Calculated properties

LaPt4Zn in No. 65 by SCAN+rVV10 → atomic volume 17.7 A^3/atom
CaNPZn in No. 129 by vdW-DF-cx → heat of formation -0.66 eV atom⁻¹
Ir7Ti in No. 225, +2% biaxial strain in the (001) plane by DFT (r2SCAN) → atomic volume 14.6 A^3/atom
PtScZn in No. 63 by DFT (PBEsol) → λe-ph 0.281, electron MFP at 300 K 9.890 nm
h-ZrRuP in P-62m by AM05 → atomic volume 14.8 A^3/atom
AuCNb2 in No. 166 by DFT (LDA) → atomic volume 14.4 A^3/atom
AsB5N2PSb in No. 8 by SevenNet-l3i5 (machine-learned potential) (remark: doubtful: it relaxed to a cell whose proportions differ from the given one's by over 8%) → atomic volume 10.5 A^3/atom
AlRu in No. 10 by PBEsol+DMFT → largest long-lived d-shell local moment in the paramagnetic state 0.141 Bohr magnetons, largest instantaneous d-shell magnetic moment 1.406 Bohr magnetons, QP mass enhancement 1.207
In2NbO8Ta in No. 3, +1.5% biaxial strain in the (010) plane by DFT (PBEsol) → minimum optical phonon frequency ω_min at the Γ point (imaginary modes negative) 108.3 cm⁻¹, relative permittivity εr (electronic contribution, averaged over directions) 5.198, static refractive index n(0) averaged over directions 2.280
CaMgS2 in P4/mmm by PBEsol+SOC → atomic volume 20.1 A^3/atom
Mg6Ti2NbPb3 in C2/m by hybrid DFT (HSE06) → calculated electronic band gap 0.00 eV
B2 RhAl in Pm-3m, +2% biaxial strain in the (111) plane, other dimensions held by DFT (LDA) → minimum optical phonon frequency ω_min at the Γ point (imaginary modes negative) 258.3 cm⁻¹
SSbSe in No. 8 by MS1 → electron band mass 0.28 m_0
AuCu in No. 141 by DFT (PBEsol) → heat of formation -0.03 eV atom⁻¹; vs experiment: AuCu (P4/mmm): formation enthalpy -18 kJ/mol
PtPd2Cu in Cmmm by MS2 → atomic volume 13.9 A^3/atom
Mn2CoAl in F-43m, +1.5% biaxial strain in the (110) plane by DFT (r2SCAN) (remark: doubtful: the run may have ended in a false, metastable or unconverged electronic or spin state) → magnetic moment per atom 2.00 Bohr magnetons per atom; vs experiment: unstrained Mn2CoAl (inverse Heusler, F-43m): saturation moment per atom 0.5 μB